Simulation summary

With revPBE+D3(BJ), we obtain for AuBiNF (space group P3m1) a density of states within about 0.2 eV of the Fermi energy of 0.422 states/eV per atom and an average band velocity magnitude at E_F of 5.887 10⁵ m/s. Calculations on orthorhombic C1 In2 P1 W2 (space group Amm2) with DFT-PBEsol yield a formation energy per atom of 0.22 eV per atom. Calculations on a two-dimensional (2D) nanosheet of Nb1 Re1 S6 W1 (+2.4% in-plane biaxial strain) with DFT-r2SCAN yield an average nearest-neighbor distance of 2.421 angstrom, a vertical distance between the top and bottom atoms of 3.135 angstrom, a smallest first-neighbour distance of sulfur of 2.395 angstrom and a maximum first-shell bond length around sulfur of 2.474 angstrom. With DFT-PBEsol, we obtain for a two-dimensional (2D) nanosheet of Sn1 Te5 a formation energy per atom of 0.13 eV per atom. Calculations on rhombohedral K1 La1 Te2 (space group R-3m) with revPBE yield a calculated band gap of 1.75 eV. Calculations on a two-dimensional (2D) nanosheet of As1 P1 with DFT-PBEsol yield an a of 4.411 angstrom, a b-axis length of 10.54 angstrom, an average nearest-neighbor distance of 2.298 angstrom and a vertical distance between the top and bottom atoms of 2.387 angstrom. Calculations on face-centered cubic Ru with DFT-PBE yield an average volume per atom of 14.0 Å³/atom. In experiments on Ru (P63/mmc), the volume is 13.55 Å³/atom (diffraction). With DFT-PBEsol, we obtain for Ruddlesden-Popper Ba2SnO4 (space group I4/mmm) (biaxially strained by -1.5% in the (001) plane) an a of 4.101 angstrom, a lattice parameter c of 13.41 angstrom, a density ρ of 6.734 g cm⁻³, an average nearest-neighbor distance of 2.233 angstrom, a smallest first-neighbour distance of oxygen of 2.050 angstrom and a maximum first-shell bond length around oxygen of 2.090 angstrom. Experimentally, Ba2SnO4 (I4/mmm) has a density of 6.4 g/cm³ (nanostructure, experimental, nanocrystalline powder, hydrostatic in toluene). Experimentally, unstrained Ba2SnO4 (I4/mmm) has a = 4.13, c = 13.27 Å. With DFT-PBE, we obtain for trigonal Al1 Ga4 N6 Sb1 (space group P3m1) (remark: doubtful) a density of states within about 0.4 eV of the Fermi energy of 0.217 states/eV per atom. Calculations on rhombohedral ordered Mg0.5Cd0.5Al0.5Ga1.5O4 (space group R3m) with HSE06@PBE yield a calculated band gap of 4.15 eV. Calculations on Sr2TiFeO6 (space group Fm-3m) (+3% uniaxial strain along [110]) with DFT-PBEsol (remark: doubtful) yield a total magnetic moment per atom of 0.20 μ_B/atom. With PET-OMAD-S (machine-learned potential), we obtain for trigonal ordered ZnS0.25Se0.25Te0.5 (space group P3m1) a softest optical mode frequency at q = 0 (negative if unstable) of 22.36 cm^-1.